Calculated properties

formula & symmetry & case & method & remark & result & experiment \\
\hline
AlB2N2As & Fmm2 & - & hybrid DFT (HSE06) & doubtful: it includes the strain energy of another functional's geometry & heat of formation -0.55 eV atom⁻¹ & - \\
Mn$_7$Ru & Im$\bar{3}$m, cubic & - & MACE-MPA-0 (machine-learned potential) & without LO-TO splitting & maximum zone-center phonon frequency (no LO-TO splitting) 191 cm-1 & - \\
Hf4Ga2GeC & P-3m1 & - & SevenNet-l3i5 (machine-learned potential) & without LO-TO splitting & maximum zone-center phonon frequency (no LO-TO splitting) 470 cm-1 & - \\
Sc2CrNi9 & P4/mmm & +0.5% uniaxial strain along [001] & PBEsol+SOC & - & N(E) within ~0.4 eV of E$_F$ 0.858 states/eV per atom; maximum spin magnetic moment on a single atom 1.158 μB; magnitude of the largest atomic orbital magnetic moment 0.012 μB & - \\
GeSe$_2$ & I$\bar{4}$2d, tetragonal & biaxial ε$_∥$ = +2.4%, (001) plane & hybrid DFT (HSE06) & - & lattice parameter along the a axis 6.155 angstrom; lattice parameter c 9.296 angstrom; D$_{calc}$ 4.348 g cm⁻³; average distance from each atom to its closest neighbor 2.371 angstrom; shortest Ge–X distance (X in the first shell) 2.371 angstrom; largest Ge–ligand distance in the first coordination shell 2.371 angstrom & unstrained GeSe2 (I-42d): a = 5.731, c = 9.691 Å (powder X-ray diffraction); unstrained GeSe2 (orthorhombic): density = 4.345 g/cm³ \\
MnP$_2$W & P6$_3$/mmc, hexagonal & - & DFT (PBEsol) & - & elastic modulus C$_{33}$ 383.5 GPa; elastic modulus C$_{44}$ 205.7 GPa; maximum spin magnetic moment on a single atom 1.578 μB; Poisson's ratio (Hill) 0.232; polycrystalline P-wave velocity 6.430 km/s; transverse wave speed c$_T$ in a polycrystalline solid 3.797 km/s & - \\
CoNi3Fe4 & R3m & - & MACE-MPA-0 (machine-learned potential) & - & bulk modulus K 158 GPa & - \\
AgCuSe$_4$Y$_2$ & Pm, monoclinic & (001)-plane biaxial strain: +2.4%, cell clamped out of plane & hybrid DFT (HSE06) & - & theoretical VBM–CBM gap 2.30 eV & - \\
ordered InTe$_{0.5}$Se$_{0.5}$ & P3m1, trigonal & P3m1 ordered phase, 17% dissimilar pairs & r²SCAN+D3(BJ) & - & directional harmonic mean hole mass ⟨1/m$_h$*⟩⁻¹ 0.168 m_e; relative energy vs. the P$\bar{6}$m2 ordering with 33% heteroatomic pairs 0.190 meV atom⁻¹ & - \\
Fe$_2$Mg$_4$NiRhSb$_4$ & I222, orthorhombic & - & HISS & - & theoretical VBM–CBM gap 0.00 eV & - \\
Rb2CoF4 & I4/mmm & +2% uniaxial strain along [110] & PBEsol+DMFT & - & long-time d-shell moment in the paramagnet (maximum over sites) 2.932 μB; largest instantaneous d-electron local moment 2.943 μB & - \\
Au3Ge & I4/mmm & - & rMS-RPBEl & - & N(E) within ~0.2 eV of E$_F$ 0.261 states/eV per atom; Fermi velocity averaged over the Fermi surface 8.766 10⁵ m/s; total energy with respect to the Pmmn structure 9.26 meV atom⁻¹ & - \\
PtS & P42/mmc & +1.5% biaxial strain in the (001) plane & DFT (r2SCAN) & - & strain energy per atom 4.380 meV atom⁻¹; direction-averaged in-plane stress σ$_{ip}$ (positive for tension) 2.531 GPa & - \\
InSb & Pmna & - & N12 & - & heat of formation 0.09 eV atom⁻¹ & InSb (F-43m): formation enthalpy = -34.1 kJ/mol, or -0.1767 eV/atom (298 K, tin solution calorimetry) \\
Au$_6$CrIn & P4/mmm, tetragonal & non-spin-polarized & r²SCAN-L & doubtful: it includes the strain energy of another functional's geometry & ΔE vs. ferromagnetic start 2051 meV per Cr atom & - \\
MgPbSnSe3 & P3m1 & - & GW (G₀W₀@HSE06) & - & theoretical VBM–CBM gap 0.62 eV & - \\